First-principles data

| Crystal | Symmetry | Case | Theory | Remark | Result | expt. |
|---|---|---|---|---|---|---|
| Ti2Co7 | Fmmm | - | DFT-LDA | - | D(E) averaged from about 0.2 eV below to about 0.2 eV above EF 1.517 states/eV per atom; spin polarization near the Fermi level -43.19 %; maximum atom-resolved spin moment 1.099 μB | - |
| Lu8AsPS4 | Amm2 | at the lattice parameters of Sc8AsPS4 | r²SCAN | - | D(E) averaged from about 0.4 eV below to about 0.4 eV above EF 0.430 states/eV per atom | - |
| ordered Sn0.75Si0.25 | Imm2 | at p = 0.5 GPa | GGA-PBEsol | - | calculated band gap 0.00 eV | - |
| CaPdCuGa2 | I-4m2 | at p = 2.5 GPa | r²SCAN | - | average volume per atom 17.9 Å³ per atom | - |
| TaTi2C2 | P6_3/mmc | - | MACE-MPA-0 (machine-learned potential) | without LO-TO splitting | highest-frequency Γ mode without LO–TO splitting 621 cm^-1 | - |
| Sc4Se3Te3 | R-3m | +1.5% biaxial strain in the (0001) plane | rev-vdW-DF2 | - | me* 0.59 mₑ | - |
| ZrPdSi | P6_3mc | - | PET-OMat-S (machine-learned potential) | - | lowest Γ-point phonon frequency excluding acoustic modes (imaginary reported as negative) 115.0 cm^-1 | - |
| MgGeN2 | R-3m | - | HSE | - | calculated band gap 3.87 eV | MgGeN2 (Pna21): band gap = 4.28 eV (film, optical transmittance) |